Computed values

At the DFT (r2SCAN) level, K4Ag3O6 [C2/m] shows a calculated band-gap energy of 0.4 eV.

According to GW (G0W0 from r2SCAN), monoclinic Sn₂Nb₂O₇ [C2/m] has a calculated band-gap energy of 3.1 eV. When Sn2Nb2O7 (pyrochlore, cubic, Fd-3m) is measured, the band gap is 2.22 eV (powder, UV-vis diffuse reflectance).

According to DFT (r2SCAN), tetragonal Ti₂CoIr₂AgAl₂ [P-4m2] has a calculated band-gap energy of 0.0 eV.

According to DFT (r2SCAN), monoclinic Na₃NpV₂Se₆ [C2/m] has a calculated band-gap energy of 0.0 eV.